Task: estimate the DFT (PBEsol) result for monoclinic GaAl4BAs6 (Cm) (same cell size and shape as GaAl4BP6) (remark: without LO-TO splitting).
Answer: highest zone-center phonon frequency 665 cm⁻¹

Q: What does DFT-LDA give for monoclinic SrSnSe2 (Cm)?
A: The volume is 27.5 Å³ per atom.

Q: What does r2SCAN meta-GGA give for Cs2Rb2OI2 (I4/mmm)?
A: The mean electron effective mass is 0.36 electron masses.

Task: estimate the DFT (PBEsol) result for orthorhombic Ti3NbCN3 (Pmm2) (same cell size and shape as Ti3VCN3).
Answer: resistivity at 300 K 15.1 μΩ cm

Task: estimate the r2SCAN meta-GGA result for triclinic SiO2 (P1).
Answer: lattice constant a 4.918 Å, lattice constant b 7.086 Å, lattice constant c 7.095 Å, density 1.949 g/cm³ and mean distance to the nearest neighbour 1.613 Å
As measured, SiO2 (P1) has a density of 2.281 g/cm³ (α-tridymite, triclinic (pseudo-orthorhombic)).

Task: estimate the r2SCAN meta-GGA result for Ba2Ca2SiGeS8 (Pm).
Answer: mean electron effective mass 0.80 electron masses

Q: What does HSE06 hybrid DFT give for rhombohedral ZrTiNSe (R3m) (same cell size and shape as ZrTiCSe)?
A: The calculated band gap is 0.00 eV.

Task: estimate the DFT (PBEsol) result for tetragonal Ca4SSe2Te (P-4m2).
Answer: formation energy -1.69 eV per atom

Task: estimate the r2SCAN meta-GGA result for Pt (Fm-3m).
Answer: resistivity at 300 K 10.1 μΩ cm
In experiments on it, the resistivity is 10.6 μΩ cm (wire).

Q: What does r2SCAN meta-GGA give for tetragonal HfSiO4 (I41/amd) ((100) plane strained biaxially by +2%)?
A: The lowest optical phonon at the zone centre (negative if imaginary) is 137.9 cm⁻¹, the mean lattice thermal conductivity at 300 K is 13.91 W/(m K), the lattice thermal conductivity across the c axis at 300 K is 13.76 W/(m K), the lattice thermal conductivity along the c axis at 300 K is 14.21 W/(m K) and the mean lattice thermal conductivity at 300 K with a single isotope of each element is 13.99 W/(m K).
Experimentally, unstrained HfSiO4 (I41/amd) has a thermal conductivity of 11 W/(m K) (polycrystal, 295 K) and a thermal conductivity of 13.3 W/(m K) (polycrystal, 97.6% dense, 303 K, laser flash and hot disk).

Q: What does r2SCAN meta-GGA give for orthorhombic Zr2MnVPt4 (Cmmm)?
A: The formation energy is -0.86 eV per atom.

Q: What does r2SCAN+rVV10 give for Y2Zr2Ir4AlGa (C222)?
A: The density of states within about 0.4 eV of the Fermi level is 0.655 states/eV per atom.

Task: estimate the DFT-LDA result for cubic MnGa4 (Im-3m) (4 GPa).
Answer: net magnetic moment 0.00 μB per atom

Task: estimate the N12 result for orthorhombic MgCdZn2O4 (Cmmm) (+0.75% [010]/[001] shear strain) (remark: without LO-TO splitting).
Answer: highest zone-center phonon frequency 550 cm⁻¹

Q: What does r2SCAN meta-GGA give for tetragonal MgScNO (P4/mmm) (+2.4% [001] uniaxial strain)?
A: The mean transverse strain is -0.521 %.

Task: estimate the HSE12s result for Y2FeZnC (P4/mmm) (+3.6% uniaxial strain along [110]).
Answer: lowest optical phonon at the zone centre (negative if imaginary) 64.78 cm⁻¹

Task: estimate the r2SCAN meta-GGA result for TiAl3-type VPd3 ((001) plane strained biaxially by +1%).
Answer: volume 14.6 Å³ per atom
As measured, unstrained VPd3 (I4/mmm) has a volume of 14.34 Å³/atom (diffraction).

Task: estimate the DFT (PBEsol) result for monoclinic Al2Ga2NAs3 (Cm) (remark: without LO-TO splitting).
Answer: highest zone-center phonon frequency 520 cm⁻¹

Q: What does r2SCAN meta-GGA give for monoclinic Tl3SbS3 (Cm) (same cell size and shape as In3SbS3) (remark: without LO-TO splitting)?
A: The highest zone-center phonon frequency is 303 cm⁻¹.
In the lab, unstrained Tl3SbS3 (R3m) shows a highest zone-centre phonon of 326 cm⁻¹ (powder, 77 K, infrared absorption).

Task: estimate the r2SCAN+SOC result for orthorhombic Sr2Au2ZnSi5 (Amm2).
Answer: volume 19.6 Å³ per atom

Task: estimate the DFT (PBEsol) result for monoclinic ordered TiSi0.5Ge0.5 (P2/m).
Answer: formation energy -0.57 eV per atom

Q: What does HSE06 hybrid DFT give for orthorhombic InGa3SbAs3 (Amm2)?
A: The calculated band gap is 0.67 eV.

Q: What does PET-OMat-S (machine-learned potential) give for tetragonal YMn2Si2 (I4/mmm) (same cell size and shape as ScMn2Si2)?
A: The lowest optical phonon at the zone centre (negative if imaginary) is 191.1 cm⁻¹.

Task: estimate the DFT (PBEsol) result for cubic Au3Ge (Pm-3m).
Answer: volume 17.3 Å³ per atom